Calculated properties

compound; space group; system; functional; remark; vacuum work function [eV]; experiment
Al2Pt; Fm-3m; (210) surface, outer planes as cut: Pt/Al2/Pt/Al2 at depths of 0.0/0.7/1.3/2.0 Å; RPBE//rev-vdW-DF2; not checked against measurements; 4.20; -
Mg/Co(0001) surface alloy with 0.25 ML Mg in the top layer; -; -; RPBE; the added element's arrangement is assumed; 3.72; -
Rh; Fm-3m; (7 -1 1) facet, vicinal to (100), no surface reconstruction; PBEsol; not checked against measurements; 5.06; -
Ir/Cu(111) surface alloy with 0.25 ML Ir in the top layer; -; -; RPBE; the added element's arrangement is assumed; 4.90; -
Al3Zr; I4/mmm; (103) surface, outer planes as cut: Al/Zr/Al/Zr at depths of 0.0/0.4/0.8/1.3 Å, axes: 4.0 × 4.0 × 17.3 Å; RPBE//rev-vdW-DF2; not checked against measurements; 3.77; Al3Zr (phase not stated): work function 3.31 eV (1400 K, approximate)
HfSi; Pnma; (111) surface, outer planes as cut: Si/Hf/Si/Si at depths of 0.0/0.1/0.8/1.2 Å, axes: 6.9 × 3.8 × 5.2 Å; rev-vdW-DF2; not checked against measurements; 4.32; -
Ru; P63/mmc; (20-21) surface, unreconstructed, terrace ending in a close pair of planes, vicinal to (10-10), second lowest-energy edge termination in PBEsol, whose least coordinated atom is Ru with 6 neighbours; RPBE on rescaled PBEsol geometries; not checked against measurements; 4.16; Ru (hcp, P63/mmc): work function 4.71 eV (298 K)
Ni2Si; Pnma; (011) surface, outer planes as cut: Ni2/Ni2/Ni2/Si2 at depths of 0.0/0.3/1.2/1.4 Å, axes: 5.0 × 3.7 × 7.0 Å; optB88-vdW//rev-vdW-DF2; not checked against measurements; 5.04; Ni2Si (Pnma): work function 4.9 eV
Rh2Si; Pnma; (102) surface, outer planes as cut: Rh/Rh/Rh/Rh at depths of 0.0/0.5/0.9/1.1 Å, axes: 5.5 × 3.9 × 7.4 Å; RPBE//rev-vdW-DF2; not checked against measurements; 4.45; -
Ag_ML/W(110) (pseudomorphic); -; -; RPBE; "the clean slab's structure differs between functionals; the added element's arrangement is assumed"; 4.26; -
Pb; Fm-3m; (332) surface, vicinal to (111), no surface reconstruction; LDA on rescaled PBEsol geometries; not checked against measurements; 4.04; Pb (Fm-3m): work function 4.25 eV
AlPd; P2_13; (110) surface, outer planes as cut: Al/AlPd/Pd/Pd at depths of 0.0/0.7/1.4/1.7 Å; optB88-vdW//rev-vdW-DF2; not checked against measurements; 4.72; -